ScIn2Al2N5 (Imm2), B substituting for Al, 1 in 10 by HSE06 (remark: doubtful: the cell isn't fully relaxed) -> computed max. energy gap near E_F 2.728 eV, computed energy gap between occupied and unoccupied states 2.728 eV
Ge5 Si7 (#3) by LDA -> computed max. energy gap near E_F 0.388 eV, computed energy gap between occupied and unoccupied states 0.388 eV
reznitskyite (CaMgVO₄F), Y-for-Ca substitution (Y(Ca)), 1 in 4 by HSE06 -> computed max. energy gap near E_F 2.868 eV, computed energy gap between occupied and unoccupied states 2.511 eV, total spin magnetic moment of the cell 1 Bohr magnetons, largest on-site spin moment 0.769 Bohr magnetons
Ge1 O8 Zr3 (#42), S-for-O substitution (S(O)) (3-fold site), 1 in 16 by HSE12 -> computed max. energy gap near E_F 4.347 eV, computed energy gap between occupied and unoccupied states 4.347 eV
Cl6 Sb1 Se11 (#8), far pair by evGW0@PBEsol (remark: doubtful: the cells may differ in a second way, such as a distortion that only some of them made, so their differences needn't come from the stated change) -> computed max. energy gap near E_F 0.881 eV, computed energy gap between occupied and unoccupied states 0.881 eV
Ba1 F6 Ga1 Na1 (#149) by GW (G0W0 from r2SCAN) -> computed max. energy gap near E_F 10.21 eV, computed energy gap between occupied and unoccupied states 10.21 eV
F6 K2 Pd1 (#164), neutral K-site vacancy (V(K)), 27-atom cell by HISS -> computed max. energy gap near E_F 4.616 eV, computed energy gap between occupied and unoccupied states 0.000 eV, total spin magnetic moment of the cell 1 Bohr magnetons, largest on-site spin moment 0.141 Bohr magnetons
Na1 O6 Pb2 Sc1 (#146) by LDA -> computed max. energy gap near E_F 1.021 eV, computed energy gap between occupied and unoccupied states 1.021 eV
Cd1 Mg1 S6 Zn4 (#156), neutral S-site vacancy (V(S)) (site 3 of 6), 36-atom cell by HSE06 -> computed max. energy gap near E_F 2.533 eV, computed energy gap between occupied and unoccupied states 2.533 eV
Al1 O3 Y1 (#62), B-for-Al substitution (B(Al)), 1 in 8 by DD-RSH-CAM -> computed max. energy gap near E_F 8.748 eV, computed energy gap between occupied and unoccupied states 8.748 eV
Cr2 Mn1 O8, neutral Mn on the Cr site (Mn(Cr)) in a sheet, 33-atom cell by HSE12 (remark: doubtful: differences from other cells or methods may come from unequal k-meshes, smearings or other settings) -> computed max. energy gap near E_F 2.096 eV, computed energy gap between occupied and unoccupied states 2.096 eV
pyrite-type GeN₂, As-for-N substitution (As(N)), 6.25% As by HSE06 -> computed max. energy gap near E_F 2.554 eV, computed energy gap between occupied and unoccupied states 2.554 eV
Mg1 O8 Si2 Zn3 (#44), neutral O-site vacancy (V(O)) (next to 1 Si and 3 Zn), 28-atom cell by vdW-DF-cx -> computed max. energy gap near E_F 1.178 eV, computed energy gap between occupied and unoccupied states 1.178 eV
Cd2 O6 W1 Zn1 (#14), Hg-for-Zn substitution (Hg(Zn)), 1 in 4 by r2SCAN+D3(BJ)-ATM -> computed max. energy gap near E_F 2.171 eV, computed energy gap between occupied and unoccupied states 2.171 eV
Br1 H3 O1, neutral O-site vacancy (V(O)) in a sheet, 35-atom cell by HISS -> computed max. energy gap near E_F 6.658 eV, computed energy gap between occupied and unoccupied states 6.658 eV
Ba2 Br1 C1 I1 N2 (#8), neutral Br-site vacancy (V(Br)), 28-atom cell by evGW0@r2SCAN -> computed max. energy gap near E_F 3.127 eV, computed energy gap between occupied and unoccupied states 1.731 eV
Al1 O4 W1 (#12), Sc-for-W substitution (Sc(W)), 1 in 6 by HSE06 (remark: doubtful) -> computed max. energy gap near E_F 1.574 eV
La2 Mg1 O6 Ti1 (#12) by DD-r2SCANH -> computed max. energy gap near E_F 5.638 eV, computed energy gap between occupied and unoccupied states 5.638 eV
monoclinic Sr₂SiO₄, Ge-for-O substitution (Ge(O)) (site 3 of 4), 1 in 16 by rMS-RPBEl (remark: doubtful: the cell isn't fully relaxed) -> computed max. energy gap near E_F 1.576 eV, computed energy gap between occupied and unoccupied states 1.576 eV
Ba1 Mn2 O14 Si4 Sr2 (#5), neutral Si-site vacancy (V(Si)) (site 1 of 2), 46-atom cell by DD-PBE0 (remark: doubtful) -> computed max. energy gap near E_F 3.385 eV, computed energy gap between occupied and unoccupied states 3.385 eV, total spin magnetic moment of the cell 12 Bohr magnetons, largest on-site spin moment 3.284 Bohr magnetons
Ga4 O8 V1 (#12), Sn-for-Ga substitution (Sn(Ga)) (4-fold site), 1 in 8 by r2SCAN50 (remark: doubtful) -> computed max. energy gap near E_F 5.595 eV
As1 Ga1 In7 Sb7 (#8), P-for-Sb substitution (P(Sb)) (site 1 of 7), 1 in 21 by HISS -> computed max. energy gap near E_F 0.367 eV, computed energy gap between occupied and unoccupied states 0.367 eV
ZrSn4S4Se6 (P3m1), P substituting for Se (site 4 of 6), 1 in 18 by DD-RSH-CAM (remark: doubtful) -> computed max. energy gap near E_F 0.676 eV, total spin magnetic moment of the cell 0.000 Bohr magnetons, largest on-site spin moment 0.000 Bohr magnetons
Sr2SnO4 (Cmce) by RS-DDH -> computed max. energy gap near E_F 5.610 eV, computed energy gap between occupied and unoccupied states 5.610 eV [experimental value: optical gap 4.6 eV (roughly, at an unstated temperature, by optical absorption)]
Cd4 Mg2 Se5 Te1 (#1), P-for-Se substitution (P(Se)) (site 5 of 5), 1 in 20 by r²SCAN -> computed max. energy gap near E_F 1.397 eV, computed energy gap between occupied and unoccupied states 0.000 eV
O6 Sc1 Y3 (#36), neutral interstitial F (Fᵢ), 40-atom cell by r2SCAN+rVV10 -> computed max. energy gap near E_F 4.420 eV, computed energy gap between occupied and unoccupied states 0.000 eV
Sc7AlN8 (Pmmm), neutral Sc vacancy (site 2 of 4), 32-atom cell by HSE06 (remark: doubtful: the moment doesn't fit the electron count, so bands are partly filled on this k-mesh) -> computed max. energy gap near E_F 0.339 eV, computed energy gap between occupied and unoccupied states 0.000 eV, total spin magnetic moment of the cell 1.75 Bohr magnetons, largest on-site spin moment 0.287 Bohr magnetons
F5 Ni1 Sc1 (#15) by HSE06 (remark: not the ground state) -> computed max. energy gap near E_F 6.054 eV, computed energy gap between occupied and unoccupied states 6.054 eV, largest on-site spin moment 1.801 Bohr magnetons
In2 O5 Ti1 (#63), N-for-O substitution (N(O)) (2-fold site), 1 in 30 by r2SCAN+D3(BJ) -> computed max. energy gap near E_F 1.550 eV, computed energy gap between occupied and unoccupied states 1.035 eV
In1 Mg1 S4 Sc1 (#74) by HISS -> computed max. energy gap near E_F 2.245 eV, computed energy gap between occupied and unoccupied states 2.245 eV
ilmenite-type ZnGeO₃, Ir-for-Zn substitution (Ir(Zn)), 1 in 8 by optB86b-vdW -> computed max. energy gap near E_F 1.409 eV, computed energy gap between occupied and unoccupied states 0.000 eV
Hf2 S7 Se1 Sn2 (#6), neutral Se on the Sn site (Se(Sn)) (next to 6 S), 24-atom cell by r²SCAN -> computed max. energy gap near E_F 0.490 eV, computed energy gap between occupied and unoccupied states 0.490 eV